Task: estimate the MACE-MPA-0 (machine-learned potential) result for Na2Ge2Se5 in Cmcm, #63 (uniaxial strain ε = -1.6% along [010]).
Answer: volume 28.7 Å³/atom
In experiments on unstrained Na2Ge2Se5 (Cmcm), the volume is 27.66 Å³/atom (diffraction).